First-principles data

zircon-type lutetium phosphate (I4$_1$/amd, #141) / GW (G0W0 from r2SCAN) / theoretical E$_{gap}$: 9.22 eV [observed: optical gap = 8.6 eV (host exciton creation energy)]